First-principles data

| Crystal | Space group | System | Theory | Remark | Energy of formation [eV/atom] | measured |
|---|---|---|---|---|---|---|
| ZrNb | R-3m | - | PBE | - | 0.24 | - |
| Sc2InAl3Cu3O12 | Cm | - | r2SCAN | - | -2.46 | - |
| TaNb3As2Bi2 | Pmm2 | - | PET-OMat-S (machine-learned potential) | - | -0.05 | - |
| Li3AuI4 | I4/mmm | - | r2SCAN | doubtful: it includes the strain energy of another functional's geometry | -1.09 | - |
| HfTiNbN3 | Imm2 | - | r2SCAN | doubtful: it includes the strain energy of another functional's geometry | -1.72 | - |
| Mo2Cr2CN3 | P-6m2 | P-6m2 order with 20% unlike pairs | r2SCAN | doubtful: it includes the strain energy of another functional's geometry | -0.41 | - |
| Nb3MoRu5Co3 | Pmm2 | - | MACE-MPA-0 (machine-learned potential) | - | -0.07 | - |
| InScNP | P3m1 | - | LDA | - | -0.88 | - |
| LiCuCl2 | P4/mmm | - | PBEsol | - | -0.78 | - |
| CrFePtAu | Pmm2 | - | rSCAN | - | -0.17 | - |
| PbSnPBi | R3m | - | PET-MAD-S 1.6+D3(BJ) (machine-learned potential) | - | 0.09 | - |
| Hf4Nb2CN5 | P-3m1 | - | PW91 | - | -1.55 | - |
| TiSi3O8 | P3 | - | r2SCAN | doubtful: it includes the strain energy of another functional's geometry | -3.06 | - |
| Ge3Si3N8 | C2 | - | PET-OMat-S (machine-learned potential) | - | -0.56 | - |
| CoNiSi2As2 | R3m | - | MACE-MPA-0 (machine-learned potential) | - | -0.15 | - |
| Hf2FePt3 | R-3m | - | r2SCAN | doubtful: it includes the strain energy of another functional's geometry | -0.77 | - |
| KCo4In2 | I4/mcm | - | PBE | - | 0.21 | - |
| Hf4Ga3Al | Pmmm | - | MACE-MPA-0 (machine-learned potential) | - | -0.39 | - |
| AgSn3 | P-6m2 | - | r2SCAN | doubtful: it includes the strain energy of another functional's geometry | 0.21 | - |
| B2AsSb | R3m | - | PBE | doubtful: it includes the strain energy of another functional's geometry | 0.24 | - |
| SnBiSbTe4 | R3m | - | rVV10 | - | -0.21 | - |
| γ-Si3N4 | - | - | MS2 | - | -1.07 | formation enthalpy -776 kJ/mol, or -1.149 eV/atom (powder, oxide melt drop solution calorimetry) |
| Mo2W3N5 | P-6m2 | - | LDA | doubtful: it includes the strain energy of another functional's geometry | -0.59 | - |
| Hg4SSeTe2 | Cm | - | PBEsol | - | -0.14 | - |